CsAu (space group Pm-3m), -2.25% uniaxial strain along [111]
functional: optB88-vdW
volume: 37.0 A^3/atom
lab value: unstrained CsAu (Pm-3m): volume 38.71 Å³/atom (diffraction)

Mo2Ru2CP3 (space group P3m1)
functional: DFT (LDA)
density of states within about 0.2 eV of the Fermi energy: 0.647 states/eV per atom

L12 NbRu3 (space group Pm-3m)
functional: DFT-PBE
density of states within about 0.2 eV of the Fermi energy: 1.087 states/eV per atom
Fermi velocity averaged over the Fermi surface: 4.997 10⁵ m/s
Voigt–Reuss–Hill shear modulus: 130.5 GPa
VRH-averaged elastic modulus E: 338.2 GPa
C11: 388.9 GPa
C12: 218.9 GPa

La8N4S3Se3 (space group Pm), -2.25% (001) biaxial strain
functional: DFT-PBEsol
electron effective mass m*: 0.88 m₀

W2MoGe3Si3 (space group Cm), -1.5% (001) biaxial strain
functional: DFT-PBE
calculated band gap Eg: 0.00 eV

La2Cu2Mg (space group P4/mbm)
functional: DFT-r2SCAN
density of states within about 0.2 eV of the Fermi energy: 0.854 states/eV per atom

Re4S3Se4Te (space group Pm)
functional: rev-vdW-DF2
volume: 20.2 A^3/atom

tin monosulfide (space group P63mc)
functional: LDA (VWN)
density of states within about 0.2 eV of the Fermi energy: 0.085 states/eV per atom